How well do first-principles methods describe ThB4 (P4/mbm)?

Formation energy. Calculations give -0.652 eV/atom with DFT-r2SCAN, -0.664 eV/atom with r2SCAN+rVV10 and -0.621 eV/atom with DFT-PBE. In the lab it is -217 kJ/mol, or -0.45 eV/atom (formation enthalpy, 298 K), -52 kcal/mol, or -0.451 eV/atom (formation enthalpy, tetragonal, D1e type, 298 K), -217.6 kJ/mol, or -0.4511 eV/atom (formation enthalpy, tetragonal, 298 K) and -218 kJ/mol, or -0.452 eV/atom (formation enthalpy).

Volume. Calculations give 10.77 Å³/atom with the RPA on the volume (on r2SCAN's orbitals), 10.81 Å³/atom with r2SCAN+rVV10, 10.86 Å³/atom with DFT-r2SCAN and 10.83 Å³/atom with DFT-PBE. Measurements give 10.83 Å³/atom (diffraction).